Calculated properties

CuGaW2O8 in No. 3, (010) in-plane biaxial strain of +1.5%
functional: GGA-PBE
strain energy per atom: 3.633 meV/atom
⟨σ∥⟩ (tension positive): 3.698 GPa

ScTi3N4 in No. 221, (001) in-plane biaxial strain of -1%
functional: GGA-PBE
cell volume per atom: 9.8 A^3/atom

PtPd2NiGe4 in No. 6, [100] axis strained uniaxially by -0.5%
functional: PET-OMat-S (machine-learned potential)
cell volume per atom: 16.0 A^3/atom

Ca2ScTaO6 in No. 87
functional: PET-OMat-S (machine-learned potential)
cell volume per atom: 12.7 A^3/atom

TaNb3N4 in No. 65
functional: GGA-PBE
lattice parameter along the a axis: 6.259 Å
b: 8.846 Å
cell length c: 3.120 Å
density: 9.914 g/cm^3
mean nearest-neighbor separation: 2.198 Å

HfZr2Ti3N6 in No. 12
functional: BLYP
DOS within ~0.4 eV of EF: 0.439 states/eV per atom

PbAs2O6 in No. 162, external pressure of 5 GPa
functional: PET-OMat-S (machine-learned potential)
cell volume per atom: 12.7 A^3/atom

CsCl-type potassium bromide, external pressure of 8 GPa
functional: LDA
remark: without LO-TO splitting
top zone-centre optical mode: 173 1/cm
measured: KBr (Fm-3m): highest zone-centre phonon 115 cm⁻¹ (film, far-infrared transmission)